Computed values

formula  symmetry  system  method  remark  result  observed
monoclinic Cu$_{6}$Sn$_{5}$ intermetallic  C2/c, No. 15  -1.5% (001) biaxial strain  WC  -  near-Fermi-level density of states (DOS, window half-width ≈ 0.4 eV) 0.320 states/eV per atom  -
trigonal C$_{5}$Si$_{5}$SnZr  P3, No. 143  -  PBE  -  near-Fermi-level density of states (DOS, window half-width ≈ 0.4 eV) 0.244 states/eV per atom  -
TaNb3S8  P2/m  -0.75% biaxial strain in the (001) plane  PBEsol  -  near-Fermi-level density of states (DOS, window half-width ≈ 0.4 eV) 0.550 states/eV per atom; E$_{strain}$ 1.218 meV atom⁻¹; average of the two in-plane principal stresses (tension taken as positive) -1.324 GPa  -
Ta6WGe7  C2/m  -  PBEsol  -  near-Fermi-level density of states (DOS, window half-width ≈ 0.4 eV) 0.554 states/eV per atom  -
monoclinic C$_{2}$Ge$_{4}$PbSi$_{5}$  Cm, No. 8  +1% (001) biaxial strain  LDA  -  near-Fermi-level density of states (DOS, window half-width ≈ 0.4 eV) 0.116 states/eV per atom  -
orthorhombic FePt$_{2}$Ni intermetallic  Cmmm, No. 65  -  PBE  -  near-Fermi-level density of states (DOS, window half-width ≈ 0.4 eV) 1.123 states/eV per atom; highest spin moment of any atom 3.031 μB  -
Ga2NAs  P3m1  -  PBEsol  -  near-Fermi-level density of states (DOS, window half-width ≈ 0.4 eV) 0.120 states/eV per atom  -
rhombohedral BiGeTe$_{2}$  R$\bar{3}$m, No. 166  -  PBE  -  near-Fermi-level density of states (DOS, window half-width ≈ 0.4 eV) 0.505 states/eV per atom  -
hexagonal MoAl$_{5}$ intermetallic  P6$_{3}$22, No. 182  under uniaxial strain of -1% in the [0001] direction  vdW-DF-C09  -  near-Fermi-level density of states (DOS, window half-width ≈ 0.4 eV) 0.197 states/eV per atom  -
orthorhombic ordered TaW$_{0.5}$Mo$_{0.5}$S$_{4}$  Pmm2, No. 25  -3% (010) biaxial strain  LDA  -  near-Fermi-level density of states (DOS, window half-width ≈ 0.4 eV) 0.435 states/eV per atom  -
monoclinic ordered PdNi$_{3}$Ge$_{3.5}$Si$_{0.5}$  Pm, No. 6  +1% (001) biaxial strain  PBEsol  -  near-Fermi-level density of states (DOS, window half-width ≈ 0.4 eV) 0.299 states/eV per atom; E$_{strain}$ 1.906 meV atom⁻¹; average of the two in-plane principal stresses (tension taken as positive) 2.300 GPa  -
hexagonal nickel molybdenum silicide Ni$_{6}$MoSi$_{6}$  P6/mmm, No. 191  -1.2% (0001) biaxial strain  LDA  doubtful  near-Fermi-level density of states (DOS, window half-width ≈ 0.4 eV) 0.429 states/eV per atom  -
orthorhombic tungsten vanadium oxide WV$_{3}$O$_{8}$  Cmmm, No. 65  -  PBE  -  near-Fermi-level density of states (DOS, window half-width ≈ 0.4 eV) 0.467 states/eV per atom; spin polarization near E$_{F}$ 76.10 %; highest spin moment of any atom 1.247 μB  -
cubic potassium ruthenium sulfide KRu$_{2}$S$_{6}$  Fd$\bar{3}$m, No. 227  pressurized to 8 GPa  PBE  -  near-Fermi-level density of states (DOS, window half-width ≈ 0.4 eV) 0.810 states/eV per atom  -
hexagonal TiCo$_{2}$ intermetallic  P6$_{3}$/mmc, No. 194  -  WC  -  near-Fermi-level density of states (DOS, window half-width ≈ 0.4 eV) 1.383 states/eV per atom; spin polarization near E$_{F}$ -7.53 %; highest spin moment of any atom 0.448 μB  -
orthorhombic vanadium oxide VO$_{2}$  Pbca, No. 61  in the TiO$_{2}$ lattice  PBEsol  -  near-Fermi-level density of states (DOS, window half-width ≈ 0.4 eV) 0.533 states/eV per atom; spin polarization near E$_{F}$ 94.49 %; highest spin moment of any atom 1.079 μB  -
rhombohedral tin silicide Sn$_{5}$Si$_{9}$  R3m, No. 160  -  PBE  -  near-Fermi-level density of states (DOS, window half-width ≈ 0.4 eV) 0.071 states/eV per atom  -
orthorhombic titanium niobium germanide Ti$_{5}$Nb$_{5}$Ge$_{6}$  Amm2, No. 38  under uniaxial strain of +2.4% in the [100] direction  PBE  -  near-Fermi-level density of states (DOS, window half-width ≈ 0.4 eV) 0.738 states/eV per atom  -
monoclinic CGe$_{2}$Pb$_{3}$  Cm, No. 8  -  PBEsol  -  near-Fermi-level density of states (DOS, window half-width ≈ 0.4 eV) 0.256 states/eV per atom  -
orthorhombic In$_{2}$Ga intermetallic  Cmmm, No. 65  -  LDA  -  near-Fermi-level density of states (DOS, window half-width ≈ 0.4 eV) 0.412 states/eV per atom; energy relative to the ordered Fmmm structure 12.28 meV atom⁻¹  -
hexagonal lanthanum chromium germanide LaCrGe$_{3}$  P6$_{3}$/mmc, No. 194  FM ordering  PBE  -  near-Fermi-level density of states (DOS, window half-width ≈ 0.4 eV) 0.404 states/eV per atom; spin polarization near E$_{F}$ -13.28 %; highest spin moment of any atom 1.533 μB  LaCrGe3 (hexagonal BaNiO3-type, P63/mmc): ordered moment = 1.22 μB (for Cr, neutron diffraction)
orthorhombic molybdenum carbide Mo$_{3}$C  Pnma, No. 62  -  r²SCAN  -  near-Fermi-level density of states (DOS, window half-width ≈ 0.4 eV) 0.545 states/eV per atom  -
trigonal ordered W$_{0.375}$Mo$_{0.625}$N  P$\bar{3}$m1, No. 164  -  TPSS  doubtful: the cells may differ in a second way, such as a distortion that only some of them made, so their differences needn't come from the stated change  near-Fermi-level density of states (DOS, window half-width ≈ 0.4 eV) 0.445 states/eV per atom  -
Nb3TiO8  P2/m  +0.75% uniaxial strain along [001]  PBEsol  -  near-Fermi-level density of states (DOS, window half-width ≈ 0.4 eV) 0.466 states/eV per atom; E$_{strain}$ 0.263 meV atom⁻¹; σ$_{uniaxial}$ (tensile > 0) 1.027 GPa  -
C14 ZrMn2  P63/mmc  -  PBEsol  -  near-Fermi-level density of states (DOS, window half-width ≈ 0.4 eV) 1.291 states/eV per atom; spin polarization near E$_{F}$ 12.16 %; highest spin moment of any atom 0.930 μB  -
tetragonal rhenium molybdenum oxide Re$_{2}$MoO$_{9}$  P4/mmm, No. 123  -  revPBE+U  -  near-Fermi-level density of states (DOS, window half-width ≈ 0.4 eV) 0.189 states/eV per atom  -
CaNi4S8  R-3m  -  LDA  not the ground state  near-Fermi-level density of states (DOS, window half-width ≈ 0.4 eV) 0.609 states/eV per atom; highest spin moment of any atom 0.000 μB  -
monoclinic ordered PtS$_{0.75}$Se$_{0.75}$Te$_{0.5}$  Pm, No. 6  -  r²SCAN  -  near-Fermi-level density of states (DOS, window half-width ≈ 0.4 eV) 0.187 states/eV per atom  -
hexagonal B$_{5}$N$_{6}$Sc  P$\bar{6}$m2, No. 187  -  r2SCAN+rVV10  -  near-Fermi-level density of states (DOS, window half-width ≈ 0.4 eV) 0.121 states/eV per atom  -
monoclinic strontium ruthenium oxide SrRuO$_{3}$  C2/m, No. 12  -2% (100) biaxial strain  PBE  -  near-Fermi-level density of states (DOS, window half-width ≈ 0.4 eV) 0.611 states/eV per atom; E$_{strain}$ 2.030 meV atom⁻¹; average of the two in-plane principal stresses (tension taken as positive) -1.573 GPa  -
orthorhombic ordered Si$_{0.5}$Sn$_{0.5}$  C222, No. 21  -  LDA  -  near-Fermi-level density of states (DOS, window half-width ≈ 0.4 eV) 0.404 states/eV per atom  -
NbSi2C3  P3m1  -  PBEsol  -  near-Fermi-level density of states (DOS, window half-width ≈ 0.4 eV) 0.303 states/eV per atom  -